Computed values

Task: estimate the r2SCAN+D4 result for zabuyelite (Li2CO3) in C2/c.
Answer: atomic volume 10 Å^3/atom
Experimentally, it has a volume of 9.74 Å³/atom (diffraction).

Q: What does HSE06 hybrid DFT give for Ti2Ga in P63/mmc?
A: The atomic volume is 16 Å^3/atom.
Experimentally, it has a volume of 16.15 Å³/atom (diffraction).

Task: estimate the DFT (PBEsol) result for C15 HfMo2.
Answer: atomic volume 18 Å^3/atom
As measured, it has a volume of 17.93 Å³/atom (diffraction).

Task: estimate the DFT (PBE) result for GaNb4S8 in F-43m.
Answer: atomic volume 20 Å^3/atom
In the lab, GaNb4S8 (F-43m) shows a volume of 19.15 Å³/atom (50 K, diffraction).

Q: What does revPBE give for Heusler Cu2NiSn?
A: The atomic volume is 14 Å^3/atom.
In the lab, it shows a volume of 13.26 Å³/atom (diffraction).

Task: estimate the AM05 result for tetragonal CsAuI3 perovskite in I4/mmm.
Answer: atomic volume 43 Å^3/atom
In the lab, CsAuI3 (I4/mmm) shows a volume of 41.49 Å³/atom (297 K, diffraction).

Q: What does optB88-vdW give for orthorhombic LaScO3?
A: The atomic volume is 13 Å^3/atom.
Measurements on it find a volume of 13.31 Å³/atom (diffraction).

Task: estimate the AM05 result for K2B4O7 in P-1, no. 2.
Answer: atomic volume 12 Å^3/atom
As measured, it has a volume of 11.92 Å³/atom (diffraction).

Q: What does B3LYP give for LiNbO3-type LiTaO3?
A: The atomic volume is 11 Å^3/atom.
As measured, it has a volume of 10.57 Å³/atom (293 K, diffraction).

Task: estimate the r2SCAN meta-GGA result for Ba2In2Se5 in Pbca, no. 61.
Answer: atomic volume 32 Å^3/atom
Experimentally, it has a volume of 30.57 Å³/atom (diffraction).

Q: What does DFT (PBEsol) give for BaV2O6·H2O in P212121?
A: The atomic volume is 13 Å^3/atom.

Q: What does HSE06 hybrid DFT give for HoB2 in P6/mmm?
A: The atomic volume is 12 Å^3/atom.
Measurements on HoB2 (P6/mmm) find a volume of 11.85 Å³/atom (diffraction).

Task: estimate the AM05 result for TmZn in Pm-3m.
Answer: atomic volume 21 Å^3/atom
In the lab, it shows a volume of 21.70 Å³/atom (diffraction).

Task: estimate the PET-OMATPES (a learned potential that was trained on r2SCAN), at its own relaxed structure and not DFT's result for BeSO4 in I-4, no. 82.
Answer: atomic volume 12 Å^3/atom
Experimentally, it has a volume of 11.59 Å³/atom (diffraction).

Task: estimate the LAK result for BiCdO2Cl in P21/m, no. 11.
Answer: atomic volume 20 Å^3/atom
Measurements on it find a volume of 18.65 Å³/atom (293 K, diffraction).

Task: estimate the AM05 result for LiZnP in F-43m.
Answer: atomic volume 15 Å^3/atom
Experiment gives it a volume of 16.08 Å³/atom (diffraction).